First-principles data

EAM (force field) run on hcp Ag (P63/mmc), -0.5% uniaxial strain along [0001] finished: volume = 17.2 Å3/atom [experimental value: unstrained Ag (P63/mmc): volume = 17.81 Å³/atom (diffraction)]